formula; symmetry; case; method; remark; result; measured
δ-AuSn; -; -; r²SCAN0; -; "lattice parameter a 4.338 Å; c-axis length 5.573 Å"; a = 4.323, c = 5.517 Å (δ)
CeRhIn5; P4/mmm; -; vdW-DF2; -; bulk modulus B 46 GPa; bulk modulus = 78.4 GPa (tetragonal HoCoGa5 type, powder, 295 K, high-pressure x-ray diffraction)
tetragonal CsAuBr3 perovskite; I4/mmm; -; r²SCANh; -; "lattice parameter a 7.832 Å; c-axis length 11.493 Å"; a = 7.759, c = 11.308 Å (tetragonal distorted perovskite, powder X-ray diffraction)
thallium tetrathiophosphate; Pnma; -; BLYP; it relaxed far from the starting structure; heat of formation -0.48 eV atom⁻¹; -
alpha-cadmium phosphide; P42/nmc; -; HSEsol; -; calculated band-gap energy 0.65 eV; band gap = 0.5 eV (tetragonal, approximate value)
V6O13; C2/m; -; rev-vdW-DF2; -; "spin moment per V atom 0.70 Bohr magnetons; spin moment per O atom 0.11 Bohr magnetons"; -
Tl6SI4; P4/mnc; -; PBE0; -; "lattice parameter a 9.460 Å; c-axis length 9.942 Å"; a = 9.176, c = 9.588 Å (293 K, diffraction)
pyrite-type ruthenium dioxide; -; -; rev-vdW-DF2; -; "G_iso 154 GPa; isotropic Young's modulus 394 GPa; isotropic Poisson ratio ν 0.277; c11 479 GPa; c12 203 GPa; c13 203 GPa"; -
alpha-dibismuth trimolybdenum dodecaoxide; -; -; LAK; it relaxed far from the starting structure; "lattice parameter a 7.586 Å; length of lattice vector b 11.948 Å; c-axis length 11.898 Å; angle β between lattice vectors a and c 108.78 degrees"; -
A15 Nb3Ir; -; -; SCAN; -; heat of formation -0.56 eV atom⁻¹; -
6H-perovskite Ba3MgSb2O9; -; -; LDA; -; heat of formation -2.63 eV atom⁻¹; -
KCN; Pmmn; -; r²SCAN0; -; "G_iso 6.10 GPa; isotropic Young's modulus 16.4 GPa; isotropic Poisson ratio ν 0.345"; -
hcp scandium; -; -; PBE0; -; magnetization M 0.73 μB/atom; -
Sr2InNbO6; P21/c; -; r²SCAN0; -; calculated band-gap energy 6.57 eV; -
barium manganese arsenide; I4/mmm; -; optB88-vdW; -; heat of formation -0.72 eV atom⁻¹; -
PdPb2; I4/mcm; -; optB88-vdW; -; "longitudinal sound speed 2.75 km s⁻¹; transverse sound velocity v_t 1.17 km s⁻¹; Debye temp. 135 K"; Debye temperature = 147 K (single crystal, calorimetric, normal-state low-temperature specific heat)
fluorite CdF2; Fm-3m; -; revPBE+D3; of the electrons alone, at long wavelengths; "refr. index 1.68; refractive index anisotropy (Δn) 0.000"; refractive index = 1.576 (fluorite, single crystal, at 589 nm)
YB4; P4/mbm; -; r2SCAN; -; "lattice parameter a 7.104 Å; c-axis length 4.017 Å"; a = 7.09, c = 4.01 Å (tetragonal D1e)
cadmium tin phosphide chalcopyrite; -; -; HSE06+D3; -; ε_s 11.8; static permittivity = 11.8 (chalcopyrite)
C15 ScAl2; Fd-3m; -; LAK; -; heat of formation -0.53 eV atom⁻¹; formation enthalpy = -141.6 kJ/mol (reaction calorimetry)
marcasite-type RuP2; Pnnm; -; HSE06; -; "lattice parameter a 5.087 Å; length of lattice vector b 5.875 Å"; a = 5.117, b = 5.891, c = 2.871 Å (diffraction, on the paper's own axes)
zircon lutetium orthovanadate; -; with r2SCAN cell and atomic positions; HSE06; -; calculated smallest direct gap 4.48 eV; band gap = 3.79 eV (normal-incidence reflectance maximum)
wolframite-type indium tantalate; -; -; PBE; -; "lattice parameter a 4.884 Å; length of lattice vector b 5.877 Å; c-axis length 5.220 Å; angle β between lattice vectors a and c 91.35 degrees"; a = 4.829, b = 5.779, c = 5.159 Å (powder XRD, on the paper's own axes)
spinel CuV2S4; -; -; r2SCAN; -; magnetization M 0.43 μB/atom; -